Calculated properties

| Crystal | Space group | System | Theory | Remark | Result | observed |
|---|---|---|---|---|---|---|
| As<sub>2</sub>In<sub>3</sub>N | P3m1 | biaxially strained by +2% in the (10-10) plane, cell otherwise fixed | HSE06 | - | average DOS within approximately ±0.2 eV of the Fermi level 0.090 states/eV per atom; strain energy 9.431 meV atom⁻¹; average of the two in-plane principal stresses (tension taken as positive) 3.009 GPa | - |
| SnHf2S2Se4 | C2 | - | r2SCAN+rVV10 | without LO-TO splitting | ω<sub>max</sub>(Γ) 297 cm^-1 | - |
| ordered Zn<sub>2</sub>Se<sub>0.5</sub>S<sub>0.5</sub>Po | I-4 | uniaxial strain ∥ [110]: +3% | PBEsol+D3 | - | strain energy 3.739 meV atom⁻¹; tension-positive uniaxial stress 1.575 GPa | - |
| CrB-type ScSi | Cmcm | uniaxial strain ∥ [010]: -2% | r²SCAN | - | longest Sc–X distance (X = first-shell neighbor) 2.924 Å; avg. transverse strain ε<sub>T</sub> 0.298 % | - |
| As<sub>2</sub>W | C2/m | biaxially strained by +1% in the (001) plane, cell otherwise fixed | SCAN | - | theoretical band gap 0.00 eV | - |
| CsNaMoCl6 | P312 | - | r2SCAN+rVV10 | - | maximum local spin moment 1.514 μ_B | - |
| NbS<sub>2</sub>Se<sub>2</sub>W | P-6m2 | - | r2SCAN+D3(BJ) | - | average volume per atom 19.9 Å^3/atom | - |
| Ag2HgGeTe4 | I-42m | - | r²SCAN | - | softest optical mode frequency at q = 0 (negative if unstable) 21.06 cm^-1; lattice thermal conductivity at 300 K, averaged over x, y and z 0.837 W/m·K; lattice contribution to the thermal conductivity normal to the c axis at 300 K 0.862 W/m·K; direction-averaged lattice contribution to the thermal conductivity at 300 K with every element isotopically pure 0.845 W/m·K | - |
| VW<sub>7</sub> | P4/mmm | - | PBEsol | - | elastic stiffness c33 533.4 GPa; elastic stiffness c44 138.5 GPa; Hill-averaged Poisson ratio 0.295; isotropic aggregate V<sub>P</sub> 5.288 km/s; polycrystalline shear wave velocity 2.853 km/s; Debye temperature from elastic constants 381.6 K | - |
| HfNiVZr | P4mm | - | PET-OMat-S (machine-learned potential) | - | maximum phonon frequency at Γ (simulation cell) 228.3 cm^-1 | - |
| HgNiPt<sub>4</sub> | P4/mmm | - | optB88-vdW | - | average DOS within approximately ±0.4 eV of the Fermi level 1.038 states/eV per atom; spin polarisation near the Fermi level -14.75 %; maximum local spin moment 0.750 μ_B | - |
| Hf2Ta3Pt | R-3m | - | RPA@r2SCAN | - | enthalpy of formation -0.32 eV per atom | - |
| rock-salt AlN | - | biaxial ε<sub>∥</sub> = +2.4%, (001) plane | WC | - | average volume per atom 8.6 Å^3/atom | unstrained AlN (P63mc): volume = 10.43 Å³/atom (diffraction) |
| Bi<sub>2</sub>CoO<sub>6</sub> | P-31m | uniaxial strain ∥ [0001]: +2.4% | HLE17 | - | average DOS within approximately ±0.2 eV of the Fermi level 0.164 states/eV per atom; spin polarisation near the Fermi level -96.10 %; maximum local spin moment 2.669 μ_B | - |
| F<sub>3</sub>RbTa | Pm-3m | biaxial ε<sub>∥</sub> = -0.75%, (001) plane | PBEsol | - | average volume per atom 15.7 Å^3/atom | - |
| Al<sub>2</sub>BGa<sub>2</sub>N<sub>5</sub> | R3m | - | r²SCAN | - | average volume per atom 9.9 Å^3/atom | - |